Calculated properties

Task: estimate the DFT-HSE06 result for ordered Si0.375Ge0.625 in P3m1.
Answer: computed band gap 0.9 eV

Q: What does DFT-PBE give for delafossite CuAlO2 in R-3m (+0.8% biaxial strain in the (0001) plane) (remark: doubtful)?
A: The hole effective mass (harmonic mean over directions) is 2.595 m_e.
In experiments on unstrained CuAlO2 (delafossite 3R, R-3m), the hole mass is 0.6 m_e (single crystal, in the basal plane, 300 K, ARPES).

Q: What does DFT-PBEsol give for B11 ZrAg (-0.5% biaxial strain parallel to (100))?
A: The V/N is 19 Å^3/atom.
Experimentally, unstrained ZrAg (P4/nmm) has a volume of 19.85 Å³/atom (diffraction).

Task: estimate the PBE+U result for GdCoGeSi2 in Cmmm.
Answer: largest on-site spin moment 6.910 μ_B

Q: What does PBE+D3(BJ) give for rock-salt GaN in Fm-3m?
A: The structural energy difference relative to the P63mc form is 157.3 meV atom⁻¹.

Task: estimate the DFT (LDA) result for magnesium oxide (+2.4% biaxial strain parallel to (001)).
Answer: computed band gap 4.5 eV
Experimentally, unstrained MgO (Fm-3m) has a band gap of 7.83 eV.

Q: What does revPBE+D3(BJ) give for Mg2CdHgTe4 in Cm (+2% biaxial strain parallel to (010))?
A: The hole effective mass (harmonic mean over directions) is 0.252 m_e, the strain energy is 4.261 meV atom⁻¹ and the ⟨σ∥⟩ (tension positive) is 1.132 GPa.

Q: What does DFT-PBE give for monoclinic hafnium oxide in P2_1/c (+0.75% biaxial strain parallel to (001)) (remark: doubtful)?
A: The hole effective mass (harmonic mean over directions) is 2.342 m_e.